DFT results

TiTaWAl5 (space group P4/mmm); PET-OMAD-S (machine-learned potential); energy of formation -0.21 eV/atom
half-Heusler TiNiGe (space group F-43m), at 12 GPa; DFT (LDA); volume 13.3 Å³/atom
trigonal BaMg2Sb2 (space group No. 164), +1.6% biaxial (0001) strain at constant perpendicular cell length; PW91; calculated band gap 0.89 eV
KYS2 (space group R-3m); DFT (PBEsol); volume 25.0 Å³/atom; vs experimental value: volume 25.54 Å³/atom (293 K, diffraction)
cubic NiCu2In (space group No. 216); MACE-MPA-0 (machine-learned potential); energy of formation -0.01 eV/atom
orthorhombic Ru3OsAl8 (space group No. 71); PET-OMAD-S (machine-learned potential); shear modulus (Hill average) 110.9 GPa; Young's modulus (Hill average) 273.7 GPa; highest zone-centre vibration of the computed cell 433.8 cm⁻¹; energy of mixing from OsAl2 and RuAl2 in the I4/mmm structure 0.331 meV/atom; Poisson's ratio (Hill average) 0.234; longitudinal speed of sound in a polycrystal 6.674 km/s
cubic NbW3 (space group No. 221), constrained to the NbIr3 lattice; DFT (LDA); density of states within about 0.2 eV of the Fermi level 1.236 states/eV per atom; mean Fermi velocity 4.226 10⁵ m/s
tetragonal Hg4SeTe3 (space group No. 115); Stillinger-Weber (force field); bulk modulus 44 GPa
2H-MoSSe (space group P63mc), +2% biaxial strain in the (0001) plane; GFN1-xTB (tight binding) (remark: doubtful: it relaxed to a cell whose proportions differ from the given one's by over 8%); energy relative to the unstrained cell 7.760 meV/atom; mean in-plane stress, positive in tension 3.180 GPa
SiC (space group P3m1); PET-OMAD-S (machine-learned potential); transverse speed of sound in a polycrystal 7.426 km/s; elastic Debye temperature 1117 K; vs experimental value: SiC (3C, F-43m): Debye temperature 1200 K (quoted as acoustic-phonon Debye temperature, approximate); SiC (phase not stated): transverse speed of sound 7.74 km/s (ceramic, SiC-B grade, density 3.23 g/cm3)
cubic Ba4S3O (space group No. 221); DFT (PBEsol); hole mass (harmonic mean over directions) 1.201 m_e; shear modulus (Hill average) 27.93 GPa; Young's modulus (Hill average) 70.64 GPa; highest zone-centre vibration of the computed cell 193.1 cm⁻¹; Poisson's ratio (Hill average) 0.265; longitudinal speed of sound in a polycrystal 4.329 km/s
rhombohedral MgZnSe2 (space group No. 160); GLLB-SC; calculated smallest direct gap 2.961 eV
tetragonal WVGeSi3 (space group No. 99); DFT (PBEsol); density of states within about 0.2 eV of the Fermi level 0.315 states/eV per atom; shear modulus (Hill average) 163.4 GPa; Young's modulus (Hill average) 383.8 GPa; elastic constant C11 332.9 GPa; elastic constant C12 147.2 GPa; elastic constant C13 92.89 GPa
tetragonal RuCuAl2 (space group No. 123); DFT (PBEsol); resistivity times mean free path, ρλ (mean over directions) 12.00 10⁻¹⁶ Ω m²; resistivity times mean free path, ρλ (in the basal plane) 11.90 10⁻¹⁶ Ω m²; resistivity times mean free path, ρλ (along c) 12.20 10⁻¹⁶ Ω m²; Poisson's ratio (Hill average) 0.274; longitudinal speed of sound in a polycrystal 6.495 km/s; transverse speed of sound in a polycrystal 3.624 km/s
TlGaSe2 (space group I4/mcm); DFT (PBEsol); energy of formation -0.53 eV/atom
rutile RuO2; DFT (PBEsol); resistivity from phonons at 300 K (in the basal plane) 39.17 μΩ cm; resistivity from phonons at 300 K (along c) 40.54 μΩ cm; electron-phonon coupling constant λ 0.929; electrons' mean free path at 300 K 4.366 nm; vs experimental value: resistivity 36.1 μΩ cm (single crystal, 300 K), resistivity 36 μΩ cm (along c, 295 K, AC four-probe)
wolframite InTaO4 (space group P2/c), on the lattice of YTaO4; DFT (PBEsol); mean distance to the nearest neighbour 1.976 Å; mean distance from the In site to its 8 nearest neighbours 2.407 Å
tetragonal TiAgGa2 (space group No. 119); DFT (PBEsol); phonon-limited resistivity at 300 K 32.2 μΩ cm
α-Ti; DFT (PBEsol); volume 16.7 Å³/atom; vs experimental value: volume 17.66 Å³/atom (diffraction)
rock-salt ZnO (space group Fm-3m); hybrid DFT (HSE06); calculated band gap 2.54 eV; vs experimental value: ZnO (hexagonal, P63mc): band gap 3.35 eV
zinc-blende GeC; DFT (r2SCAN) (remark: doubtful: it includes the strain energy of another functional's geometry); energy of mixing from Ge and C in the Fd-3m structure 317.5 meV/atom
tetragonal MgHgS2 (space group No. 115); PET-MAD-S 1.6+D3(BJ) (machine-learned potential); elastic constant C44 24.17 GPa; Poisson's ratio (Hill average) 0.376; longitudinal speed of sound in a polycrystal 3.999 km/s; transverse speed of sound in a polycrystal 1.784 km/s; elastic Debye temperature 207.9 K
trigonal HfNbN (space group No. 156); DFT (r2SCAN); bulk modulus 225 GPa
tetragonal Ta2WIr (space group No. 123); DFT (PBE); density of states within about 0.2 eV of the Fermi level 0.641 states/eV per atom
rock-salt CsF (space group Fm-3m); DFT (PBE); elastic constant C44 7.96 GPa; Poisson's ratio (Hill average) 0.303; longitudinal speed of sound in a polycrystal 2.760 km/s; transverse speed of sound in a polycrystal 1.467 km/s; elastic Debye temperature 159.8 K; vs experimental value: C44 7.03 GPa (NaCl structure), Poisson's ratio 0.318 (Voigt-Reuss-Hill average of Haussühl's measured elastic constants), Debye temperature 245 K (from measurements near half the Debye temperature)
rhombohedral BeHgS2 (space group No. 160); DFT (PBEsol); volume 19.2 Å³/atom
rhombohedral Ti2CAs (space group No. 166); DFT (r2SCAN); resistivity times mean free path, ρλ (mean over directions) 11.61 10⁻¹⁶ Ω m²; resistivity times mean free path, ρλ (in the basal plane) 8.210 10⁻¹⁶ Ω m²; resistivity times mean free path, ρλ (along c) 68.03 10⁻¹⁶ Ω m²; Poisson's ratio (Hill average) 0.289; longitudinal speed of sound in a polycrystal 7.199 km/s; transverse speed of sound in a polycrystal 3.923 km/s
AgCd (space group Pm-3m), at 3 GPa; DFT (PBE); volume 18.7 Å³/atom; vs experimental value: AgCd (Pm-3m) at ambient pressure: volume 18.46 Å³/atom (diffraction)
tetragonal CdHg2S3 (space group No. 119); DFT (PBEsol); volume 25.3 Å³/atom
MoTaCN (space group P4/mmm); DFT (PBEsol); density 12.06 g/cm³; mean distance to the nearest neighbour 2.158 Å; lattice constant a 3.109 Å; lattice constant c 4.317 Å; mean distance from the Mo site to its 6 nearest neighbours 2.185 Å
face-centered cubic Rh, under 15 GPa pressure; DFT (r2SCAN); volume 13.1 Å³/atom; vs experimental value: Rh (Fm-3m) at ambient pressure: volume 13.75 Å³/atom (diffraction)
galena (PbS); DFT (PBEsol); density 7.727 g/cm³; mean distance to the nearest neighbour 2.951 Å; lattice constant a 5.903 Å; mean distance from the S site to its 6 nearest neighbours 2.951 Å; vs experimental value: density 7.58 g/cm³ (galena), a = 5.936 Å (cubic, 299 K)